DFT results

InCd₂AgS₄ (space group No. 121)
functional: the study of doping limits (r2SCAN, against HSE06's band edges)
n-type doping limit below the CBM: 0.05 eV
p-type Fermi-level pinning energy above the valence-band maximum: 0.67 eV

Mn5Si3-type Zr5Si3 (space group P63/mcm), (0001) surface
functional: r2SCAN meta-GGA
r2SCAN molecular adsorption energy of H₂: -0.31 eV

(101)-oriented Fe₃TmSi₂ surface (space group No. 59)
functional: r2SCAN meta-GGA
E_surf: 2.06 J m-2

SnSm₂I₂ (space group No. 166)
functional: HSE06 hybrid DFT
remark: 4f levels left out
calculated energy band gap: 0.21 eV

orthorhombic SnAg₃
functional: r2SCAN+rVV10
heat of formation: 0.00 eV per atom
expt.: formation enthalpy -16.7 kJ/mol (ε, 298 K, nominal composition Ag0.744Sn0.256, tin solution calorimetry)

Zr30AlSn18Si5 (space group R-3m)
functional: r2SCAN meta-GGA
average volume per atom: 21.3 Å^3/atom

Pd₅Ge₂ (space group No. 15), B interstitial
functional: r2SCAN meta-GGA
binding energy Eb of one inserted B atom: 0.08 eV
lattice volume expansion due to a single boron interstitial: 7.9 Å^3
change in total magnetic moment of the cell on adding one B atom: 0.00 Bohr magnetons

(141)-oriented Al₂Te₂Se surface (space group No. 44)
functional: r2SCAN+rVV10
remark: may be polar
E_surf: 0.55 J m-2

TaSe2 (space group P-6m2)
functional: rev-vdW-DF2
heat of formation: -0.81 eV per atom

(21-30)-oriented Al₃AuNb₂ surface (space group No. 194)
functional: r2SCAN meta-GGA
E_surf: 2.01 J m-2

La₂TeI₂ (space group No. 166), orbitals: I La Te
functional: r2SCAN+D4
calculated isolated monolayer bandgap: 0.00 eV

YbPd3B (space group Pm-3m)
functional: r2SCAN meta-GGA
average volume per atom: 15.6 Å^3/atom
expt.: volume 13.66 Å³/atom (diffraction)

Ti₂CaN₃ (space group No. 164)
functional: r2SCAN meta-GGA
calculated density: 4.58 g cm⁻³
decomposition energy ΔEd (compound minus competing phases): 14 meV atom⁻¹
E_coh: 6.03 eV per atom
electronic DOS g(EF): 0.28 per eV per atom

LuLaO₃ (space group No. 62)
functional: DD-r2SCANH with spin-orbit coupling
calculated energy band gap: 7.29 eV
expt.: optical gap 5.6 eV (perovskite)

La2GaN3 (space group C2/c), (100) surface
functional: r2SCAN+rVV10
E_surf: 1.44 J m-2

In4SnSe8 (space group P-4)
functional: r2SCAN+rVV10
average volume per atom: 29.3 Å^3/atom

SbPS₄ (space group No. 2)
functional: r2SCAN+rVV10
net magnetization: 0.00 Bohr magnetons per atom

Mn₃N (space group No. 182), double counting: fixed, kelvin: 600
functional: r2SCAN+DMFT at 600 K with a fixed double counting
magnetic-ion share of the DMFT DOS at the gap edge where that share is smaller (0 if gapless or if a wide band sets the gap): 0.00 %

Nb₂Te (space group No. 12)
functional: r2SCAN+D4
heat of formation: -0.27 eV per atom

FeB-type PtY
functional: GGA-PBEsol
average volume per atom: 21.4 Å^3/atom

Ta₄Li₂O₁₁ (space group No. 167)
functional: r2SCAN meta-GGA
average volume per atom: 12.0 Å^3/atom

ordered Ga₀.₈₇₅Al₀.₁₂₅P (space group No. 216)
functional: r2SCAN+rVV10
heat of formation: -0.53 eV per atom

In₂Se₅ (space group No. 12)
functional: HSE06 hybrid DFT
calculated smallest valence-to-conduction band separation at the same k-point: 1.77 eV

Sc6MgRu5 (space group Immm)
functional: r2SCAN meta-GGA
calculated density: 6.49 g cm⁻³
decomposition energy ΔEd (compound minus competing phases): 11 meV atom⁻¹
E_coh: 5.30 eV per atom
electronic DOS g(EF): 0.57 per eV per atom